trigonal BaSi₂ (P3̄m1, trigonal), biaxial ε∥ = -2.25%, (112̄0) plane by WC -> average DOS within approximately ±0.2 eV of the Fermi level 0.357 states/eV per atom, average Fermi velocity 5.619 10⁵ m/s
NaLiAgAs (F4̄3m, cubic) by PBEsol -> ρ 5.144 g/cc, average nearest-neighbor distance ⟨dNN⟩ 2.815 Å, cell length a 6.501 Å, mean bond length between the As site and its 8 nearest neighbours 2.815 Å
NaScPb₂O₆ (R3, rhombohedral), biaxial ε∥ = +1%, (101̄0) plane by HSE12s -> calculated Eg 2.01 eV
SbScO₃ (R3m, rhombohedral) by r²SCAN (remark: doubtful) -> mh* (harmonic average over directions) 1.730 m_e
Ba₄GeP (P4/mmm, tetragonal) by PBEsol -> elastic stiffness coefficient c33 54.88 GPa, elastic stiffness coefficient c44 5.59 GPa, Poisson's ratio νH in the Hill approximation 0.338, isotropic aggregate VP 2.924 km s⁻¹, speed of sound (shear waves, polycrystal) 1.448 km s⁻¹, ΘD (elastic) 143.7 K
Mo₂Pb₃Sb (Fmm2, orthorhombic) by PBEsol -> volume 21.7 Å³ per atom
Y3NbRu4 (P4/mmm) by r²SCAN -> volume 18.5 Å³ per atom
KLiTe (P4/nmm, tetragonal) by MACE-MPA-0 (machine-learned potential) -> volume 30.1 Å³ per atom; vs observed: volume = 30.12 Å³/atom (diffraction)
2H-SiC (P63mc), +0.8% uniaxial strain along [1-100] by PET-OMat-S (machine-learned potential) -> volume 10.6 Å³ per atom; vs observed: unstrained SiC (P63mc): volume = 10.34 Å³/atom (diffraction)
ordered Ca₂MgSb₁.₅As₀.₅ (Cm, monoclinic) by r²SCAN -> volume 29.2 Å³ per atom
monoclinic Ga₂S₃, biaxial ε∥ = +1.2%, (001) plane by HSE06 -> calculated min. direct gap 2.940 eV; vs observed: unstrained Ga2S3 (Cc): band gap = 3.2 eV
Ni₄SeO₃ (I4̄2m, tetragonal) by PET-MAD-S 1.6 (machine-learned potential) -> bulk modulus K 171 GPa
MgSe₂ (R3̄m, rhombohedral), biaxial ε∥ = +2.4%, (0001) plane by AM05 -> volume 25.7 Å³ per atom
MgTa₃B₈ (P6/mmm, hexagonal) by HSE06 (remark: without LO-TO splitting) -> top zone-centre optical mode 847 cm⁻¹
Cs₂PtF₄Cl₂ (I4/mmm, tetragonal) by PET-MAD-S 1.6+D3(BJ) (machine-learned potential) -> bulk modulus K 19 GPa
Sc₃Pt₂Au (P4/mmm, tetragonal) by WC -> average DOS within approximately ±0.2 eV of the Fermi level 0.651 states/eV per atom
In₄NAs₃ (Cm, monoclinic) by PBEsol -> volume 24.4 Å³ per atom
Ru2RhAl3 (Cmmm) by HISS+SOC -> calculated Eg 0.00 eV
ordered Ga₀.₂Al₀.₈P (I4̄, tetragonal) by PBEsol -> lowest ω_opt(Γ) (< 0 if imaginary) 132.2 cm⁻¹, ε∞ (isotropic average) 8.738, mean phonon thermal conductivity κph at a temperature of 300 K 36.23 W/m·K, 300 K lattice thermal conductivity (LTC) transverse to the c axis 36.63 W/m·K, c-axis component of the lattice thermal conductivity tensor at room temperature 35.45 W/m·K, κl,avg (300 K, no isotope scattering) 36.93 W/m·K
ordered Sc₀.₂₅Ga₀.₂₅Al₀.₅N (R3m, rhombohedral), biaxial ε∥ = +2.25%, (0001) plane by DD-r2SCANH -> calculated min. direct gap 4.167 eV
BaSrPH (P6₃mc, hexagonal) by PET-OMat-S+D3(BJ) (machine-learned potential) -> formation energy -0.85 eV atom⁻¹
MgZn₆Te₇ (R3m, rhombohedral) by r²SCAN -> lowest ω_opt(Γ) (< 0 if imaginary) 21.65 cm⁻¹, mean phonon thermal conductivity κph at a temperature of 300 K 13.32 W/m·K, 300 K lattice thermal conductivity (LTC) transverse to the c axis 14.34 W/m·K, c-axis component of the lattice thermal conductivity tensor at room temperature 11.29 W/m·K, κl,avg (300 K, no isotope scattering) 13.82 W/m·K
AuLiCuPSe₄ (I4̄, tetragonal), uniaxially strained by +1% along [001] by r2SCAN+SOC -> calculated Eg 0.69 eV
In5AgS8 (F-43m) by r²SCAN -> formation energy -0.75 eV atom⁻¹
CaNiPb (P4/nmm, tetragonal) by WC -> lowest ω_opt(Γ) (< 0 if imaginary) 42.85 cm⁻¹
Ti₄ZnInO₂ (P6̄m2, hexagonal), biaxial ε∥ = -2.4%, (101̄0) plane by r²SCAN -> lowest ω_opt(Γ) (< 0 if imaginary) 78.63 cm⁻¹
Ba2Sr3CaO6 (C2/m) by r²SCAN -> ε∞ (isotropic average) 3.694, polarization-averaged long-wavelength refractive index 1.922
NbCo₂Zn (Fm3̄m, cubic), biaxial ε∥ = +2.4%, (001) plane by PET-OMat-S (machine-learned potential) -> volume 13.2 Å³ per atom
MgScGa6 (P4/mmm) by optB86b-vdW -> average DOS within approximately ±0.2 eV of the Fermi level 0.476 states/eV per atom
CaTlSbCl6 (P312) by r²SCAN -> cell length a 7.057 Å, lattice constant c 6.820 Å, ρ 3.269 g/cc, average nearest-neighbor distance ⟨dNN⟩ 2.739 Å, mean interatomic distance between chlorine and its 2 nearest neighbouring atoms 2.706 Å
RhCu₂In (P4/mmm, tetragonal) by TM -> average DOS within approximately ±0.2 eV of the Fermi level 0.257 states/eV per atom, average Fermi velocity 6.514 10⁵ m/s
W₃Mo₂Ru (P4/mmm, tetragonal) by TPSS -> average DOS within approximately ±0.2 eV of the Fermi level 0.921 states/eV per atom